{"compound": "FeO6Sc2Ti", "space_group": "Amm2, #38", "method": "PBE", "average volume per atom [Å³/atom]": 16.8}
{"compound": "Al2CoCuRu2", "space_group": "P4/mmm, #123", "method": "SevenNet-0 (machine-learned potential)", "remark": "without LO-TO splitting", "maximum zone-center phonon frequency (no LO-TO splitting) [cm^-1]": 358}
{"compound": "O6RuSnSr2", "space_group": "I4/m, #87", "method": "PBE", "remark": "not the ground state", "density of states within about 0.2 eV of the Fermi energy [states/eV per atom]": 0.423, "spin polarization P close to the Fermi level [%]": -99.67, "maximum site-projected spin moment [Bohr magnetons]": 1.412}
{"compound": "MgCdCl4", "space_group": "P2/m", "method": "LDA", "remark": "doubtful: it includes the strain energy of another functional's geometry", "ΔHf [eV/atom]": -1.65}
{"compound": "MoSeTe", "system": "sheet", "method": "HSE06", "remark": "doubtful", "electron affinity (EA) [eV]": 4.14}
{"compound": "GeSnTe2", "space_group": "R-3m, #166", "method": "LDA", "theoretical min. direct gap [eV]": 0.203}
{"compound": "ScCu2InO4", "space_group": "P-3m1", "system": "-3% biaxial strain in the (0001) plane", "method": "PBEsol", "remark": "doubtful", "mean in-plane normal stress in the tension-positive convention [GPa]": -6.879}
{"compound": "AlIn3P3Sb", "space_group": "Pmm2, #25", "method": "PET-MAD-S 1.6 (machine-learned potential)", "ΔHf [eV/atom]": -0.36}
{"compound": "In3NiPd", "space_group": "P3m1, #156", "method": "PBEsol", "average volume per atom [Å³/atom]": 18.5}
{"compound": "NbC (niobium monocarbide)", "space_group": "P-6m2, #187", "method": "SCAN", "remark": "doubtful: it includes the strain energy of another functional's geometry", "E − E_rocksalt [meV atom⁻¹]": 450.6}
{"compound": "FeO2Sr", "space_group": "P4/mmm, #123", "system": "constrained to the CaFeO2 lattice", "method": "PBEsol", "theoretical bandgap [eV]": 0.00}
{"compound": "HfO8RuTi2", "space_group": "Pm, #6", "method": "HSE06", "maximum site-projected spin moment [Bohr magnetons]": 1.165}
{"compound": "GeHfRh", "space_group": "P-62m, #189", "method": "LDA", "density of states within about 0.2 eV of the Fermi energy [states/eV per atom]": 0.661}
{"compound": "tetragonal perovskite SZO", "system": "under uniaxial strain of -3% in the [110] direction", "method": "MACE-MPA-0 (machine-learned potential)", "average volume per atom [Å³/atom]": 14.2, "experiment": "unstrained SrZrO3 (Pnma): volume 13.79 Å³/atom (diffraction)"}
{"compound": "Cd2S2SeZn", "space_group": "I-4m2, #119", "method": "MS2", "theoretical min. direct gap [eV]": 1.416}
{"compound": "CN4Ti3V2", "space_group": "R3m, #160", "method": "PBEsol", "average volume per atom [Å³/atom]": 9.0}
{"compound": "AgBi2", "space_group": "I4/mmm, #139", "method": "PBEsol", "ΔHf [eV/atom]": 0.10}
{"compound": "Al3N7Sc4", "space_group": "R-3m, #166", "system": "under biaxial strain of -3% in the (0001) plane", "method": "PET-MAD-S 1.6 (machine-learned potential)", "average volume per atom [Å³/atom]": 9.5}
{"compound": "AlGaN2", "space_group": "P4/mmm, #123", "system": "constrained to the ScAlN2 lattice", "method": "r2SCAN", "lowest optical phonon frequency at Γ (imaginary shown as negative) [cm^-1]": 135.4}
{"compound": "Ni3Cu3Sn2", "space_group": "Pm", "system": "at 3 GPa", "method": "PET-MAD-S 1.6 (machine-learned potential)", "average volume per atom [Å³/atom]": 12.9}
{"compound": "MgO2Zn", "space_group": "Pm, #6", "system": "shear strain of +1.5% between the [001] and [010] directions", "method": "HSE06@PBE", "theoretical bandgap [eV]": 3.44, "experiment": "Mg0.5Zn0.5O (alloy): band gap 4.5 eV (film, metastable solid solution)"}
{"compound": "AlPS2Te2", "space_group": "C2, #5", "method": "PBE+D3(BJ)", "incompressibility [GPa]": 14}
{"compound": "AsAuCs2I6", "space_group": "P4/mmm, #123", "system": "67% unlike-species pairs, P4/mmm ordering", "method": "PBE", "theoretical bandgap [eV]": 0.00}
{"compound": "TaNb2C3", "space_group": "P-3m1", "method": "LDA", "density of states within about 0.2 eV of the Fermi energy [states/eV per atom]": 0.342}